According to HSE06, BiAlTe (space group Pnma) has a theoretical band gap of 1.5 eV. At the r2SCAN level, Zr8NbSi7O32 (space group I-4) shows a theoretical band gap of 0.8 eV. According to HSE06, Cs2AsCl5 (space group I4mm) has a theoretical band gap of 4.1 eV. Experimentally, BaTaO2N (cubic perovskite, Pm-3m) has a band gap of 1.8 eV (powder, diffuse reflectance). At the r2SCAN+rVV10 level, BaTaO2N (space group P4/mmm) shows a theoretical band gap of 0.7 eV.